According to r2SCAN+U, Rb₂V₃O₈(001) surface (space group P4bm, No. 100) (remark: may be polar) has a γ_surf of 0.41 J/m².
According to r2SCAN, interstitial F in MgTa2N4 (space group Cmcm) (remark: with one N atom pushed out of its site, may include the filling of a band, with the framework broken) has a F binding energy (one added atom) of 1.40 eV.
According to r2SCAN, L12 zirconium trialuminide (space group Pm-3m, No. 221) has a mean atomic volume of 17.1 Å³/atom. In the lab, ZrAl3 (I4/mmm) shows a volume of 17.28 Å³/atom (diffraction).
According to r2SCAN+rVV10, GaSn₆Te₈ (space group R-3, No. 148) has a magnetic moment per atom of 0.00 μ_B/atom.
According to r2SCAN, AgZnGaS₃ (space group C222₁, No. 20) has a volumetric mass density of 4.51 g/cm3, a formation energy ΔEcp relative to the most competing phases of 15 meV/atom and an E_coh of 3.39 eV per atom.
According to HSE06, Lu₂ZrO₅ (space group C2/c, No. 15) has a calculated band-gap energy of 5.88 eV.
According to r2SCAN, HfZrC₂ (space group P4/mmm, No. 123) has a formation energy per atom of -1.04 eV per atom.
At the an optimally tuned hybrid (PBE-based) level, MgZnSnO4 (space group Imma) shows a short-range HFX fraction αSR (tuned) of 28.7 % and a WF spread Ω for the orbital used to tune the hybrid of 0.93 Å².
According to r2SCAN, strontium gallate (space group P2₁/c, No. 14) (remark: with most of the surface rearranged) has a Wulff shape elongation of 1.06, an equilibrium morphology flatness of 1.15, a fractional area of the dominant set of symmetry-equivalent faces on the Wulff polyhedron of 20 %, a weighted surface energy γ̄ (Wulff shape) of 1.23 J/m², a formation energy E_f of 5 nm NPs of -2.321 eV per atom and a Wulff crystal sphericity of 0.952.
According to PBEsol, Sc₂ZnN (space group Cmcm, No. 63) has a volumetric mass density of 4.78 g/cm3, a formation energy ΔEcp relative to the most competing phases of 24 meV/atom and an electronic density of states at the Fermi level N(EF) of 0.46 per eV per atom.
At the r2SCAN+rVV10 level, NaTi₄Te₈ (space group R-3m, No. 166) shows a bulk modulus B of 22 GPa.
At the r2SCAN level, the (111) surface of LuPd3 (space group Pm-3m) shows a vacuum work function of 4.22 eV.
At the r2SCAN level, Ti₅TaC₃(01-11) surface (space group P-3m1, No. 164) shows a γ_surf of 2.53 J/m².
At the HSE06 level, LiHgAsO₄ (space group I-4, No. 82) shows a HSE06 bulk modulus of 54 GPa, a G_HSE06 of 13 GPa and a HSE06 Young's modulus of 37 GPa.
According to r2SCAN, NaInSn₂ (space group P2₁2₁2₁, No. 19) has a volumetric mass density of 5.20 g/cm3, a formation energy ΔEcp relative to the most competing phases of 3 meV/atom and an E_coh of 2.69 eV per atom.
At the r2SCAN level, La₃VO₆ (space group Cmc2₁, No. 36) (remark: without LO-TO splitting) shows a maximum zone-center phonon frequency (no LO-TO splitting) of 630 cm⁻¹.
According to r2SCANh, Ag₄SnSe₅ (space group I4/m, No. 87) has a mean atomic volume of 21.8 Å³/atom.
At the RPBE level, iron diboride(210) surface (space group Pnma, No. 62) (remark: on (210), next to B and Fe, at a higher saddle than the lowest, with the bond at 1.94 Å) shows a RPBE transition-state energy for N₂ dissociation of 1.46 eV.
According to HSE06, IrGa₃ (space group P4₂/mnm, No. 136) has a calculated minimum vertical gap between the valence and conduction bands of 0.33 eV and a calculated electronic band gap Eg with SOC included of 0.00 eV.
According to r2SCAN, Ge₅Te₆(0001) surface (space group R-3m, No. 166) has a vacuum work function of 4.94 eV.
At the r2SCAN level, the (001) surface of Zr2Co2Ga (space group Immm) (remark: on (001), N next to Zr, H to Co and Zr) shows an activation barrier Ea for NH₃(ads) dissociation calculated with the r2SCAN functional of 0.67 eV, a r2SCAN final-state (FS) energy of NH₃ split into neighbouring adsorbates of -2.29 eV and a NH₃ dissociation TS energy (r2SCAN) of -0.407 eV.
According to r2SCAN, Cr₂Ir (space group Fd-3m, No. 227) has a bulk modulus B of 310 GPa.
At the a hybrid's calculation of manganese's light (HSE06 ΔSCF on r2SCAN+U's structure, scaled to measurement) level, SrZn₂O₃ (space group Immm, No. 71) shows an Eem(Mn²⁺) of 1.536 eV.
At the RPBE level, the (001) surface of YAgTe2 (space group P-421m) shows an E_ads of H₂O (RPBE) of -0.62 eV.
According to r2SCAN, Ag2Au2In (space group C2/c) has a bulk modulus B of 109 GPa.
According to DD-RSH-CAM with spin-orbit coupling, BiB₁₅Se₁₆ (space group Cm, No. 8) has a calculated band-gap energy of 1.81 eV.
According to r2SCAN, Pt₆Si₅ (space group P2₁/m, No. 11) has a volumetric mass density of 12.94 g/cm3, a formation energy ΔEcp relative to the most competing phases of -2 meV/atom, an E_coh of 5.93 eV per atom and an electronic density of states at the Fermi level N(EF) of 0.12 per eV per atom. Experiment gives it a density of 13.373 g/cm³ (X-ray).
According to r2SCAN+rVV10, lithium lead triiodide (space group P2₁/m, No. 11) has a magnetic moment per atom of 0.00 μ_B/atom.
At the r2SCAN level, the (114) surface of HfTa2B4 (space group Immm) shows a γ_surf of 3.40 J/m².
According to r2SCAN, Ba₃Y₂F₁₂(101) surface (space group P4/mbm, No. 127) has a γ_surf of 0.53 J/m².
According to r2SCAN+rVV10, Cd₅TeSe₄ (space group I-4m2, No. 119) has an elastic shear modulus of 14 GPa and a Young's modulus of 39 GPa.
At the the study of a defect in DD-RSH-CAM (on r2SCAN's structures) level, the point defect Mg_Al in normal spinel magnesium aluminum oxide shows a defect acceptor ionization energy EA − EV from DD-RSH-CAM of 2.40 eV and a deepest defect level from the nearest band edge (DD-RSH-CAM) of 2.40 eV.